GGA-PBE gives ordered Ga0.25Al0.75N (space group Cm) ((001) biaxial strain, ε = -1.5%) a hole conductivity effective mass (directional harmonic mean) of 0.681 m₀.

HSE gives BiGaO3 (space group P63/mmc) a theoretical VBM–CBM gap of 2.50 eV.

revPBE gives skutterudite NiP3 an average volume per atom of 15.2 A^3/atom. Measurements on NiP3 (Im-3) find a volume of 14.92 Å³/atom (diffraction).

GGA-PBE gives brookite TiO2 (space group Pbca) ((001) biaxial strain, ε = +0.5%) a hole conductivity effective mass (directional harmonic mean) of 1.493 m₀. Experimentally, unstrained TiO2 (anatase, I41/amd) has a hole mass of 0.8 m_e.

WC predicts that Hg3Zr (space group Pm-3m) has a DOS near E_F (about ±0.2 eV) of 0.850 states/eV per atom and an average Fermi velocity of 3.791 10⁵ m/s.

MACE-MPA-0 (machine-learned potential) predicts that In2SbBi (space group R3m) (remark: without LO-TO splitting) has a highest-frequency Γ mode without LO–TO splitting of 162 cm⁻¹.

GGA-PBEsol gives ordered Hf0.5Ti0.5VO4 (space group Pm) an average volume per atom of 16.9 A^3/atom.

GGA-PBEsol predicts that AlVO4 (space group P-421m) (at 16 GPa) has a volumetric strain of -7.811 %.

PET-OMat-S (machine-learned potential) gives ZrPtCo5Ge6 (space group Cmm2) a formation energy per atom of -0.32 eV per atom.

GGA-PBEsol gives tetragonal GaAgS2 (at 1 gigapascals) an a-axis lattice constant of 5.630 Å, a unit-cell parameter c of 10.44 Å, a density ρ of 4.853 g/cm³, an avg. NN distance r_NN of 2.332 Å, a minimum first-shell coordination distance d_min of Ag of 2.488 Å and a longest Ag bond length in the first coordination shell of 2.488 Å. In the lab, GaAgS2 (chalcopyrite, I-42d) at ambient pressure shows a = 5.755, c = 10.28 Å (298 K) and a density of 4.7 g/cm³ (298 K).

r²SCAN predicts that TlZr2C MAX phase has a formation energy per atom of -0.79 eV per atom.

GGA-PBEsol gives Ge (space group I4/mmm) an average volume per atom of 18.5 A^3/atom. When Ge (Fd-3m) is measured, the volume is 22.64 Å³/atom (298 K, diffraction).

MACE-MPA-0 (machine-learned potential) predicts that ordered Al0.5InGa0.5O3 (space group R3) (same cell size and shape as ScIn2GaO6) has a lowest zone-center optical phonon frequency (negative if imaginary) of 110.3 cm⁻¹.

r²SCAN predicts that TaPb2BiO6 (space group Fm-3m) (remark: doubtful: it includes the strain energy of another functional's geometry) has a formation energy per atom of -1.82 eV per atom.

HSE gives rock-salt PbTe a theoretical VBM–CBM gap of 1.08 eV. Experimentally, PbTe (Fm-3m) has a band gap of 0.31 eV (cubic, 298 K).

GGA-PBEsol predicts that InNi6As (space group P4/mmm) ((100) biaxial strain, ε = +2.4%) has a unit-cell parameter c of 7.371 Å, a density ρ of 9.411 g/cm³, an avg. NN distance r_NN of 2.486 Å, a minimum first-shell coordination distance d_min of In of 2.549 Å, a longest In bond length in the first coordination shell of 2.670 Å and a (100) out-of-plane strain of -2.991 %.